Measurements on undoped MgO (rock salt, Fm-3m) find a band gap of 7.83 eV. With LDA+U+SOC, we obtain for a Co-for-Mg substitution in rock-salt MgO (1 out of 27) (remark: doubtful) a calculated widest gap near the Fermi level of 3.280 eV.
With HSE, we obtain for triclinic MoNCl3 (P-1) a calculated widest gap near the Fermi level of 2.699 eV and a calculated gap between filled and empty levels of 2.699 eV.
In the lab, MgSe (zincblende, F-43m) shows a band gap of 4.0 eV. With r2SCAN0, we obtain for wurtzite MgSe (P63mc) a calculated widest gap near the Fermi level of 4.721 eV and a calculated gap between filled and empty levels of 4.721 eV.
Calculations on trigonal ordered Hf0.5Zr0.25Ti0.25S2 (P3m1) with r2SCANh yield a calculated widest gap near the Fermi level of 1.239 eV and a calculated gap between filled and empty levels of 1.239 eV.
Calculations on a Cl-for-H substitution in K2PtCl6-type K2SiH6 (1 out of 24) with HSE yield a calculated widest gap near the Fermi level of 3.281 eV and a calculated gap between filled and empty levels of 3.281 eV.
With r²SCAN, we obtain for a Te-for-S substitution (site 2 of 3) in orthorhombic ordered Hg0.25Zn0.75S (Pmn21) (1 out of 16) a calculated widest gap near the Fermi level of 1.635 eV and a calculated gap between filled and empty levels of 1.635 eV.
With DD-r2SCANH, we obtain for a neutral S-on-Se antisite in tetragonal Zn3S2Se (I-4m2) (30-atom supercell) a calculated widest gap near the Fermi level of 3.396 eV and a calculated gap between filled and empty levels of 3.396 eV.
With HSE, we obtain for a Se-for-Te substitution (next to 2 Na and 3 Zr) in orthorhombic NaCuZrTe3 (Pnma) (1 out of 24) a calculated widest gap near the Fermi level of 0.586 eV and a calculated gap between filled and empty levels of 0.586 eV.
Experiment gives Ga2Te5 (I4/m) a smallest direct gap of 1.36 eV (film, optical absorption corrected for scattering). Calculations on Ga2Te5 (I4/m) with HSEsol yield a calculated widest gap near the Fermi level of 1.568 eV and a calculated gap between filled and empty levels of 1.568 eV.
With PBE0, we obtain for BiAlB2O6 (C2) (remark: doubtful: the cell isn't fully relaxed) a calculated widest gap near the Fermi level of 6.385 eV and a calculated gap between filled and empty levels of 6.385 eV.
Calculations on trigonal SrZn2F6 (P-31m) with DD-RSH-CAM yield a calculated widest gap near the Fermi level of 11.83 eV and a calculated gap between filled and empty levels of 11.83 eV.
Experiment gives undoped MgSiO3 (enstatite, Pbca) a band gap of 8.8 eV (300 K, normal-incidence specular reflectance). Calculations on a Pd-for-Mg substitution in MgSiO3 ilmenite (1 out of 8) with HSE (remark: doubtful) yield a calculated widest gap near the Fermi level of 3.473 eV.
With r²SCAN, we obtain for a Ge-for-In substitution in tetragonal ordered In0.2Al0.8P (I-4m2) (1 out of 5) a calculated widest gap near the Fermi level of 1.867 eV and a calculated gap between filled and empty levels of 0.000 eV.
With HSE12s, we obtain for Ge substituting for Ga (site 1 of 2) in CdGa2Se2Te2 (P1) (1 in 10) a calculated widest gap near the Fermi level of 0.953 eV, a calculated gap between filled and empty levels of 0.546 eV, a net spin moment of the cell of 1 μB and a largest spin moment on one atom of 0.140 μB.
With rSCAN, we obtain for a neutral H vacancy (site 1 of 2) in alpha-CaB2H8 (Fddd) (44-atom cell) a calculated widest gap near the Fermi level of 2.651 eV and a calculated gap between filled and empty levels of 2.014 eV.
With HSE, we obtain for a neutral Ga-on-Al antisite (site 3 of 3) in orthorhombic ordered Ga0.625Al0.375As0.125Sb0.875 (Pmm2) (32-atom supercell) a calculated widest gap near the Fermi level of 0.931 eV and a calculated gap between filled and empty levels of 0.931 eV.
With LDA+U, we obtain for Ruddlesden-Popper K3Ni2F7 (remark: not the ground state) a calculated widest gap near the Fermi level of 3.547 eV and a calculated gap between filled and empty levels of 3.547 eV.
Calculations on a neutral S vacancy (4-fold site) in orthorhombic MgTa2S4 (Imm2) (35-atom supercell) with SCAN0 yield a calculated widest gap near the Fermi level of 1.398 eV and a calculated gap between filled and empty levels of 1.398 eV.
With HSE, we obtain for a neutral Cl self-interstitial in monoclinic VH4O2Cl2 (C2/m) (45-atom supercell) (remark: not the ground state) a calculated widest gap near the Fermi level of 2.845 eV, a net spin moment of the cell of 14 μB and a largest spin moment on one atom of 2.337 μB.
In experiments on undoped AgGaTe2 (I-42d), the band gap is 1.32 eV. Calculations on an Al-for-Ag substitution in chalcopyrite AgGaTe2 (10% Al doping) with HSE yield a calculated widest gap near the Fermi level of 0.817 eV.
Calculations on a neutral Se-on-Pb antisite (next to 2 S and 4 Te) in orthorhombic ordered PbS0.2Se0.4Te0.4 (Immm) (30-atom supercell) with MS1 yield a calculated widest gap near the Fermi level of 0.458 eV and a calculated gap between filled and empty levels of 0.458 eV.
Calculations on a neutral interstitial O atom in tetragonal ordered Sc0.625Al0.375N (P-4) (32-atom supercell) with rMS-RPBEl yield a calculated widest gap near the Fermi level of 2.682 eV and a calculated gap between filled and empty levels of 2.682 eV.
With HSE, we obtain for tetragonal ordered Mg0.25Cd0.75Te (I-42m) a calculated widest gap near the Fermi level of 1.941 eV and a calculated gap between filled and empty levels of 1.941 eV.
Calculations on an In-for-Mg substitution in triclinic MgAuF5 (P-1) (1 out of 4) with HSE yield a calculated widest gap near the Fermi level of 2.268 eV, a calculated gap between filled and empty levels of 2.268 eV, a net spin moment of the cell of 1 μB and a largest spin moment on one atom of 0.620 μB.